Calculated properties

| Compound | Symmetry | System | Method | Remark | Result | experiment |
|---|---|---|---|---|---|---|
| Bi2 Fe1 O6 Sc1 | R3, rhombohedral | 1 + 1 superlattice | DFT (LDA) | - | net magnetization 0.50 μ_B/atom | - |
| Fe1 Hf1 Ni1 | P-4m2, tetragonal | 2 + 2 superlattice | DFT-PBE | - | enthalpy of formation -0.38 eV/atom | - |
| Ir1 Pd1 | P4/mmm, tetragonal | 1 + 1 superlattice | DFT (r2SCAN) | - | bulk resistivity × MFP, c direction 4.710 10⁻¹⁶ Ω m² | - |
| GaAlSb2 | Cm | - | PET-MAD-S 1.6 (machine-learned potential) | - | volume per atom 29.2 Å^3/atom | - |
| C1 Ge3 Pb1 Si2 Sn1 | Pmm2, orthorhombic | 1 + 1 superlattice | DFT (r2SCAN) | - | avg. distance from Pb to its 2 NNs 2.440 angstrom | - |
| BiSbSe2Te | - | sheet, two layers, parallel, Se over Se | PBE+D3(BJ) | - | electron affinity χ 4.69 eV | - |
| As1 Ba2 Br2 P1 | Pc, monoclinic | 4 + 4 superlattice | DFT (LDA) | doubtful: it includes the strain energy of another functional's geometry | enthalpy of formation -1.09 eV/atom | - |
| 2H-gallium(III) arsenide | - | - | GFN1-xTB (tight binding) | - | elastic tensor component C44 22.58 GPa | - |
| In2 S1 Se1 | - | two-dimensional crystal, two layers, parallel, S over a hollow | BLYP+D3(BJ) | - | calculated min. direct gap 1.019 eV | - |
| Mg1 O4 Sc2 | I4/mmm, tetragonal | - | DFT (r2SCAN) | - | enthalpy of formation -3.18 eV/atom | - |
| orthorhombic SiSe2 | Ibam | - | rev-vdW-DF2 | - | volume per atom 27.6 Å^3/atom | volume = 28.25 Å³/atom (diffraction) |
| WN | P63/mmc | - | DFT-PBEsol | - | DOS within ~0.4 eV of EF 0.411 states/eV per atom | - |